indium niobium oxide InNbO3 (C2/m, No. 12); DFT-PBE; calculated bandgap: 1.30 eV
MgH(BH4) (I-4, No. 82); DD-RSH-CAM; calculated bandgap: 9.10 eV
indium technetium oxide InTcO4 (I41/a, No. 88); DD-r2SCANH with spin-orbit coupling; calculated bandgap: 1.12 eV
rubidium lutetium magnesium selenide RbLuMg3Se5 (P63mc, No. 186), start: r²SCAN; GW (G0W0 from r2SCAN); calculated bandgap: 4.04 eV
silver copper sulfide AgCuS (Cmcm, No. 63); DFT-HSE06; calculated bandgap: 1.67 eV; vs experiment: AgCuS (room-temperature orthorhombic (beta), Cmc21): band gap 0.9 eV (optical diffuse reflectance)
iron zirconium chloride FeZrCl6 (P312, No. 149); r2SCAN+U; calculated bandgap: 2.71 eV
BiB3S6 (R3, No. 146); DD-r2SCANH with spin-orbit coupling; calculated bandgap: 2.95 eV
CuZrTe2Cl6 (P-1, No. 2); r2SCAN+rVV10; calculated bandgap: 0.39 eV